hexagonal BaCuP in P63/mmc, #194, Ge-for-P substitution (Ge(P)), 1 in every 8 substituted by DFT-PBE -> density of states within about 0.4 eV of the Fermi level 0.278 states/eV per atom
orthorhombic TiW2(100) slab in Fmmm, #69, t_film = 6.3 Å by DFT-PBE -> work function 3.88 eV
orthorhombic Cd4HgTe3Se2 in Imm2, #44 by Stillinger-Weber (force field) -> bulk modulus 46 GPa
hexagonal cadmium telluride(10-10) slab, t_film = 8.1 Å by PBE+D3 (remark: doubtful: it includes the strain energy of another functional's geometry) -> surface energy 0.37 J/m2
HfTiH4 in R-3m, (11-20) surface, 4.9 Å film by DFT-PBE -> density of states within about 0.2 eV of the Fermi level 0.513 states/eV per atom
trigonal TiS2 (titanium(IV) sulfide) in P-3m1, #164, sheet, 3-layer by DFT (LDA) -> work function 5.97 eV
4H-germanium(10-10) slab, H-terminated 13.9 Å slab by DFT (r2SCAN) -> calculated band gap 0.84 eV
PtNi2CuAl6 in P3m1, (11-20) surface, 8.2 Å film by DFT-PBEsol -> calculated band gap 0.00 eV
CaHfO2F2 in R3m, (11-20) surface, 3.7 Å film by HSE06@PBE -> calculated smallest direct gap 5.806 eV
NiGe (nickel germanide), (100) film, thickness ≈ 8 Å by rVV10 -> work function 4.77 eV
rhombohedral MnFePtNi in R3m, #160 by MACE-MPA-0 (machine-learned potential) (remark: not the ground state) -> energy of formation -0.01 eV/atom
tetragonal Na2MgZnAs2 in P-4m2, #115, -2% biaxial strain in the (001) plane by DFT (LDA) -> calculated widest gap near the Fermi level 0.626 eV, calculated gap between filled and empty levels 0.626 eV
Hg2AsI in R3m, (11-20) surface, 6.7 Å film by DFT (LDA) -> ionization energy 5.65 eV
CuNiTe2, (10-10) film, thickness ≈ 7 Å by DFT-PBEsol -> density of states within about 0.2 eV of the Fermi level 0.861 states/eV per atom
cubic MgZn3O4 in P-43m, #215 by DFT (LDA) -> shear modulus (Hill average) 41.68 GPa, Young's modulus (Hill average) 114.6 GPa, energy of mixing from ZnO and MgO in the F-43m structure -9.748 meV/atom
Sn2SSe in P21/m by HSE06@PBE -> calculated band gap 0.90 eV
orthorhombic Hf2TiC3(001) slab in Immm, #71, t_film = 4.8 Å by DFT-PBEsol -> density of states within about 0.2 eV of the Fermi level 0.449 states/eV per atom
orthorhombic W2CoB2(100) slab in Immm, #71, t_film = 7.9 Å by DFT-PBEsol -> density of states within about 0.2 eV of the Fermi level 0.631 states/eV per atom
ferroelectric LN(11-20) slab, t_film = 5.2 Å by DFT-PBE -> surface energy 0.83 J/m2
hexagonal ZrN (zirconium mononitride) in P63/mmc, #194, (10-10) face, t_film = 8.2 Å by DFT-PBEsol -> surface energy 1.77 J/m2
zinc-blende SiGe in F-43m, (110) surface, 15.7 Å film, hydrogen-capped by DFT-PBE -> ionization energy 4.44 eV
triclinic MgZn3Ge2Si2N8 in P1, #1 by GLLB-SC -> calculated band gap 4.38 eV
trigonal Ga5Al3N3SbAs4 in P3m1, #156 by SevenNet-0 (machine-learned potential) -> shear modulus (Hill average) 15.04 GPa, Young's modulus (Hill average) 41.88 GPa, elastic constant C11 80.36 GPa, elastic constant C12 57.61 GPa, elastic constant C13 53.10 GPa, elastic constant C33 97.03 GPa
trigonal Ge7C(11-20) slab in P3m1, #156, t_film = 3.8 Å by DFT-PBEsol -> ionization energy 4.77 eV
FeSi-type ruthenium monosilicide in P213, #198, As-for-Si substitution (As(Si)), 1 in every 16 substituted by rev-vdW-DF2 -> calculated widest gap near the Fermi level 0.214 eV, calculated gap between filled and empty levels 0.000 eV; vs expt.: undoped RuSi (P213): band gap 0.26 eV (electrical transport)
tetragonal scheelite bismuth orthovanadate(001) slab, t_film = 5.8 Å by DFT-PBEsol -> ionization energy 7.27 eV
orthorhombic InAlN2 in Pna21, #33 by DFT (r2SCAN) -> volume 12.7 Å³/atom
GeSi11 in P3m1, neutral Ge vacancy, 48-atom cell, Si-rich by PET-OMat-S (machine-learned potential) -> defect formation energy 3.48 eV
monoclinic BiSbTe3 in Cm, #8 by PBE+D3(BJ) -> lattice constant a 15.37 Å, lattice constant b 4.278 Å, lattice constant c 9.682 Å, density 7.461 g/cm³, mean distance to the nearest neighbour 2.943 Å, β of the conventional cell 94.13 °
tetragonal RhCuAl4 in I422, #97 by TPSS -> density of states within about 0.4 eV of the Fermi level 0.413 states/eV per atom
MnIrGe2 in P6/mmm by DFT-PBEsol -> energy of formation -0.08 eV/atom
wurtzite HgTe in P63mc, (10-10) surface, 8.0 Å film by PBEsol+D3 -> surface energy 0.35 J/m2